{"formula": "HfScB4", "sg": "P6/mmm, no. 191", "xc": "DFT (PBEsol)", "cell volume per atom [A^3/atom]": 10}
{"formula": "La3CuSnSe7", "sg": "P6_3, no. 173", "xc": "DFT (PBEsol)", "remark": "without LO-TO splitting", "highest phonon wavenumber at q = 0 (without LO–TO splitting) [cm^-1]": 256}
{"formula": "Fr5CuO2Te", "sg": "P4/mmm, no. 123", "xc": "DFT (r2SCAN)", "cell volume per atom [A^3/atom]": 40}
{"formula": "BaS", "sg": "R3m", "xc": "MS1", "cell volume per atom [A^3/atom]": 33, "measured": "BaS (Fm-3m): volume = 32.58 Å³/atom (diffraction)"}
{"formula": "1T-titanium disulfide", "case": "-1% [11-20] uniaxial strain", "xc": "vdW-DF3-opt1", "cell volume per atom [A^3/atom]": 18, "measured": "unstrained TiS2 (P-3m1): volume = 18.96 Å³/atom (diffraction)"}
{"formula": "SrClBr", "sg": "R-3m, no. 166", "case": "in the BaClBr lattice", "xc": "DFT (PBEsol)", "remark": "without LO-TO splitting", "highest phonon wavenumber at q = 0 (without LO–TO splitting) [cm^-1]": 153}
{"formula": "Pt3Se4S4", "sg": "R3", "xc": "hybrid DFT (HSE06)", "remark": "doubtful: the cell and its end members may not have kept one structure", "formation energy referenced to the R-3 phases of Pt3Se8 and Pt3S8 [meV per atom]": 24.42}
{"formula": "MnFe2Ni", "sg": "I4/mmm, no. 139", "xc": "DFT (PBEsol)", "remark": "doubtful", "bulk modulus B0 [GPa]": 196}
{"formula": "Mg7S5SeTe", "sg": "R3m, no. 160", "xc": "DFT (PBEsol)", "mass density [g/cm^3]": 3.367, "mean NN distance [Å]": 2.645, "lattice parameter along the a axis [Å]": 3.766, "c lattice constant [Å]": 64.67, "Mg-site bond distance averaged over the first neighbor shell [Å]": 2.649}
{"formula": "Zr2PbGeS6Se2", "sg": "Cm", "case": "-0.5% biaxial strain in the (100) plane", "xc": "PET-MAD-S 1.6+D3(BJ) (machine-learned potential)", "cell volume per atom [A^3/atom]": 24}
{"formula": "rock-salt indium nitride", "sg": "Fm-3m, no. 225", "case": "-1.6% equibiaxial strain in (110)", "xc": "rSCAN", "energy difference ΔE with respect to the unstrained lattice [meV per atom]": 8.175, "mean in-plane normal stress in the tension-positive convention [GPa]": -6.425}
{"formula": "In3AuO6", "sg": "P-1, no. 2", "xc": "DFT (r2SCAN)", "effective mass of electrons [mₑ]": 0.23}
{"formula": "YPdGa6", "sg": "P4/mmm, no. 123", "xc": "SevenNet-l3i5 (machine-learned potential)", "enthalpy of formation [eV per atom]": -0.4}
{"formula": "SnZn3SSe3", "sg": "Pmm2, no. 25", "xc": "AM05", "calculated band-gap energy [eV]": 0.4}
{"formula": "CdZn4Se4Te", "sg": "Imm2, no. 44", "xc": "Stillinger-Weber (force field)", "bulk modulus B0 [GPa]": 65}
{"formula": "Zn2SSe", "sg": "R3m", "case": "-1% biaxial strain in the (0001) plane", "xc": "hybrid DFT (HSE06)", "calculated smallest direct gap [eV]": 2.642}
{"formula": "Cu2MnSnSSe3", "sg": "Cm, no. 8", "xc": "SevenNet-0 (machine-learned potential)", "remark": "without LO-TO splitting", "highest phonon wavenumber at q = 0 (without LO–TO splitting) [cm^-1]": 251}
{"formula": "ZrTiV2Si2", "sg": "P4mm, no. 99", "xc": "r2SCAN-L", "density of states within about 0.2 eV of the Fermi energy [states/eV per atom]": 0.515}
{"formula": "YPt3B2", "sg": "P6/mmm, no. 191", "xc": "hybrid DFT (HSE06)", "calculated band-gap energy [eV]": 0.0}
{"formula": "AuAg2In", "sg": "I-4m2, no. 119", "xc": "PET-OMat-S (machine-learned potential)", "remark": "without LO-TO splitting", "highest phonon wavenumber at q = 0 (without LO–TO splitting) [cm^-1]": 135}
{"formula": "AlAsS4", "sg": "I-4", "xc": "PET-OMAD-S+D3(BJ) (machine-learned potential)", "remark": "doubtful: it relaxed to a cell whose proportions differ from the given one's by over 8%", "enthalpy of formation [eV per atom]": -0.5}
{"formula": "SrZn2", "sg": "P4/nmm, no. 129", "xc": "OFR2", "density of states within about 0.2 eV of the Fermi energy [states/eV per atom]": 0.690}
{"formula": "platinum(II) sulfide", "sg": "P4_2/mmc, no. 131", "case": "-1% [100] uniaxial strain", "xc": "GFN1-xTB (tight binding)", "energy difference ΔE with respect to the unstrained lattice [meV per atom]": 0.365, "uniaxial stress (+ tensile, − compressive) [GPa]": -0.604}
{"formula": "YCuGa5", "sg": "P4/mmm", "xc": "MS2", "cell volume per atom [A^3/atom]": 18}
{"formula": "Zr4N", "sg": "Cmmm", "xc": "MS-PBEl", "enthalpy of formation [eV per atom]": -0.7}
{"formula": "Rb2BaSrI6", "sg": "R3, no. 146", "xc": "SCAN+rVV10", "enthalpy of formation [eV per atom]": -2.0}
{"formula": "V6IrAl", "sg": "Pm-3, no. 200", "xc": "HSE12", "density of states within about 0.2 eV of the Fermi energy [states/eV per atom]": 0.560}
{"formula": "CsPN2", "sg": "Fd-3m", "xc": "DFT (r2SCAN)", "remark": "without LO-TO splitting", "highest phonon wavenumber at q = 0 (without LO–TO splitting) [cm^-1]": 1170}
{"formula": "Ti2Ta5Hf", "sg": "I4/mmm, no. 139", "xc": "TM", "cell volume per atom [A^3/atom]": 18}
{"formula": "Mg2AsH", "sg": "R-3m", "xc": "DFT (PBEsol)", "bulk modulus B0 [GPa]": 43}
{"formula": "hexagonal palladium silicide", "xc": "DFT (PBEsol)", "enthalpy of formation [eV per atom]": -0.8, "measured": "formation enthalpy = -240 kJ/mol, or -0.828 eV/atom (298 K)"}
{"formula": "Al3PAs2", "sg": "P3m1", "xc": "GFN1-xTB (tight binding)", "lowest zone-center optical phonon frequency (negative if imaginary) [cm^-1]": 45.70}